Calculated properties

At the PBEsol+U level, Ba3SnTi2O9 [P4/mmm] shows a mean electron mass of 0.68 electron masses.
At the PBEsol+D3(BJ) level, Zn2Cl3Br [P-6m2] shows a lowest optical phonon at the zone centre (negative if imaginary) of -31.80 cm⁻¹.
At the DFT (r2SCAN) level, Zn5S3Se2 [I-4m2] shows a computed band gap of 2.23 eV.
According to DFT (PBE), Ni7Al2Ga2 [P-6m2] (-3% biaxial strain in the (0001) plane) has a volume of 11.9 Å³ per atom.
According to GFN1-xTB (tight binding), GaAl4PAs4 [R3m] has a shear modulus (Hill average) of 30.32 GPa, a Young's modulus (Hill average) of 78.79 GPa, an elastic constant C11 of 113.3 GPa, an elastic constant C12 of 45.33 GPa, an elastic constant C13 of 37.83 GPa and an elastic constant C33 of 120.1 GPa.
At the DFT (PBEsol) level, In3GaSb4 [P-43m] shows a volume of 32.8 Å³ per atom.
According to DFT (r2SCAN), an isolated sheet of LaNbSe₆ has a density of states within about 0.2 eV of the Fermi level of 0.280 states/eV per atom.
At the DFT (PBE) level, GaIn₅N₆ [P3m1] (+3% biaxial strain in the (11-20) plane) shows a strain normal to the (11-20) plane of -2.168 %.
At the DFT (PBE) level, an isolated sheet of Sn₂SiGeSe₈ shows an electron affinity of 5.57 eV.
At the PET-OMAD-S+D3(BJ) (machine-learned potential) level, beta-GaS (+0.75% uniaxial strain along [1-100]) shows an energy relative to the unstrained cell of 0.413 meV/atom and a uniaxial stress, positive in tension of 0.871 GPa.
At the DFT (PBE) level, SnSi₅C₆ [P3m1] (-4.5% biaxial strain in the (0001) plane, other dimensions held) shows a computed band gap of 0.17 eV.
According to DFT (PBE), L12 Pt3Fe [Pm-3m] (remark: not the ground state) has a net moment of 1.07 μB per atom. Experiment gives Fe0.25Pt0.75 (alloy, Fm-3m) a saturation moment per atom of 0.94 μB (4.2 K, magnetization).
According to DFT-LDA, SrCaRu₂O₆ [P4/mmm] (at 8 GPa) has a spin polarisation near the Fermi level of 10.46 %.
At the LDA+SOC level, 1T-TiSe₂ [P3̄m1] shows a density of states within about 0.2 eV of the Fermi level of 0.330 states/eV per atom and a mean Fermi velocity of 4.140 10⁵ m/s.
At the DFT (PBE) level, Co4IrSi10 [C2/m] shows a mean distance from the Ir site to its 8 nearest neighbours of 2.465 Å.
At the DFT (PBEsol) level, In2AlP2As [P3m1] shows a volume of 24.5 Å³ per atom.